DFT-PBE gives MoAg in Pm-3m, No. 221 a density of 10.16 g/cm³, a mean distance to the nearest neighbour of 2.787 Å, a lattice constant a of 3.218 Å and a shortest distance from Mo to another atom of 2.787 Å.
DFT-r2SCAN predicts that alpha-cesium tin iodide in Pm-3m, No. 221 (+1.6% axial strain in the [001] direction) has a density of 4.263 g/cm³, a mean distance to the nearest neighbour of 3.385 Å, a shortest distance from I to its first shell of neighbours of 3.116 Å, a longest distance from I to its first shell of neighbours of 3.171 Å and a mean transverse strain of -0.175 %.
DFT-PBE predicts that InGa3AlAs5 in Imm2, No. 44 has a density of 4.856 g/cm³, a mean distance to the nearest neighbour of 2.510 Å, a lattice constant a of 4.120 Å, a lattice constant b of 4.123 Å, a lattice constant c of 29.21 Å and a mean distance from the As site to its 4 nearest neighbours of 2.527 Å.
DFT-PBE predicts that Fe2Co4InGe in R-3m has a density of 8.812 g/cm³, a mean distance to the nearest neighbour of 2.448 Å, a lattice constant a of 4.137 Å, a lattice constant c of 20.40 Å and a mean distance from the Ge site to its 8 nearest neighbours of 2.480 Å.
DFT-PBE gives L12 Ni3Pt a density of 12.63 g/cm³, a mean distance to the nearest neighbour of 2.584 Å, a lattice constant a of 3.654 Å and a mean distance from the Ni site to its 12 nearest neighbours of 2.584 Å. In experiments on Ni3Pt (Pm-3m), a = 3.67 Å (cP4).
DFT-PBE predicts that AlLuO3 in P-3m1, No. 164 has a density of 7.601 g/cm³, a mean distance to the nearest neighbour of 2.079 Å, a lattice constant a of 3.298 Å, a lattice constant c of 11.59 Å and a mean distance from the Al site to its 7 nearest neighbours of 2.152 Å. Experimentally, AlLuO3 (perovskite, Pnma) has a density of 8.34 g/cm³ (single crystal).
DFT-PBEsol gives Sr2FeNiO6 in Fm-3m a density of 5.953 g/cm³, a mean distance to the nearest neighbour of 2.034 Å, a lattice constant a of 7.550 Å and a mean distance from the Ni site to its 6 nearest neighbours of 1.904 Å.
PBE+D3(BJ) gives Al2B4N5As in P-3m1 a density of 2.909 g/cm³, a mean distance to the nearest neighbour of 1.825 Å, a lattice constant a of 2.540 Å, a lattice constant c of 24.73 Å and a mean distance from the As site to its 12 nearest neighbours of 2.784 Å.
DFT-PBEsol gives Cr3PO7 in R3m, No. 160 a density of 4.009 g/cm³, a mean distance to the nearest neighbour of 1.718 Å, a lattice constant a of 7.971 Å, a lattice constant c of 6.751 Å and a mean distance from the Cr site to its 4 nearest neighbours of 1.893 Å.
PBE+D3(BJ) gives In4Te2SeS in P3m1, No. 156 (remark: doubtful) a density of 5.392 g/cm³.
rev-vdW-DF2 gives MgSnO2 in P4mm, No. 99 a density of 4.437 g/cm³, a mean distance to the nearest neighbour of 2.062 Å, a lattice constant a of 3.886 Å, a lattice constant c of 17.35 Å and a mean distance from the Mg site to its 4 nearest neighbours of 2.000 Å.
DFT-r2SCAN gives NaInSnO4 in Pmc21, No. 26 a density of 6.084 g/cm³, a mean distance to the nearest neighbour of 2.107 Å, a lattice constant a of 3.197 Å, a lattice constant b of 5.523 Å, a lattice constant c of 9.908 Å and a mean distance from the Na site to its 3 nearest neighbours of 2.262 Å.
DFT-PBE predicts that CuInF4 in R-3m has a density of 5.462 g/cm³, a mean distance to the nearest neighbour of 2.216 Å, a lattice constant a of 3.854 Å, a lattice constant c of 18.03 Å and a mean distance from the In site to its 8 nearest neighbours of 2.245 Å.
DFT (LDA) predicts that BeCd4Zn3O8 in Pm, No. 6 has a density of 6.524 g/cm³, a mean distance to the nearest neighbour of 1.911 Å, a lattice constant a of 5.770 Å, a lattice constant b of 3.226 Å, a lattice constant c of 10.71 Å and a β of the conventional cell of 91.26 °.
DFT-PBE gives hexagonal cadmium telluride a density of 5.470 g/cm³, a mean distance to the nearest neighbour of 2.870 Å, a lattice constant a of 4.682 Å, a lattice constant c of 7.677 Å and a mean distance from the Te site to its 4 nearest neighbours of 2.871 Å. Experimentally, it has a density of 5.9 g/cm³ (wurtzite, 300 K) and a = 4.57, c = 7.47 Å.
DFT-PBEsol predicts that NaCuO4 in Amm2, No. 38 has a density of 3.764 g/cm³, a mean distance to the nearest neighbour of 1.855 Å, a lattice constant a of 3.408 Å, a lattice constant b of 3.179 Å, a lattice constant c of 12.26 Å and a mean distance from the Na site to its 6 nearest neighbours of 2.515 Å.
DFT-PBEsol predicts that Y2TiAlO6 in Fm-3m has a density of 5.440 g/cm³, a mean distance to the nearest neighbour of 2.009 Å, a lattice constant a of 7.522 Å and a mean distance from the Y site to its 12 nearest neighbours of 2.660 Å.
DFT-PBEsol gives BaLaCd10 in Pmmm, No. 47 a density of 7.776 g/cm³, a mean distance to the nearest neighbour of 3.004 Å, a lattice constant a of 4.934 Å, a lattice constant b of 7.062 Å, a lattice constant c of 8.583 Å and a mean distance from the Cd site to its first shell of neighbours of 3.211 Å.
DFT-PBE gives KTlBr2 in P-3m1, No. 164 a density of 4.385 g/cm³, a mean distance to the nearest neighbour of 3.359 Å, a lattice constant a of 4.656 Å, a lattice constant c of 8.135 Å and a mean distance from the Br site to its 6 nearest neighbours of 3.371 Å.
rVV10 predicts that SnCdSeTe in R3m, No. 160 has a density of 6.306 g/cm³, a mean distance to the nearest neighbour of 3.005 Å, a lattice constant a of 4.353 Å, a lattice constant c of 21.07 Å and a mean distance from the Cd site to its 6 nearest neighbours of 3.009 Å.
DFT-PBE predicts that CuSnF6 in R-3, No. 148 has a density of 4.246 g/cm³, a mean distance to the nearest neighbour of 2.012 Å, a lattice constant a of 5.356 Å, a lattice constant c of 13.99 Å and a mean distance from the Cu site to its 6 nearest neighbours of 2.031 Å. As measured, it has a = 5.13, c = 13.82 Å (diffraction).
PBE+D3(BJ) predicts that beta-GaS in P63/mmc has a density of 3.936 g/cm³, a mean distance to the nearest neighbour of 2.340 Å, a lattice constant a of 3.587 Å, a lattice constant c of 15.42 Å and a mean distance from the S site to its 3 nearest neighbours of 2.340 Å. When it is measured, the density is 3.86 g/cm³ (298 K) and a = 3.587, c = 15.492 Å (hexagonal).
DFT-PBE predicts that Ge2Ga2Te5 in Cm has a density of 5.876 g/cm³, a mean distance to the nearest neighbour of 2.742 Å, a lattice constant a of 13.30 Å, a lattice constant b of 5.908 Å, a lattice constant c of 9.137 Å and a β of the conventional cell of 133.4 °.
DFT-PBEsol predicts that ScInAl2N4 in Imma (Imma order with 62% unlike pairs) has a density of 5.492 g/cm³, a mean distance to the nearest neighbour of 2.120 Å, a lattice constant a of 6.117 Å, a lattice constant b of 8.681 Å and a lattice constant c of 6.145 Å.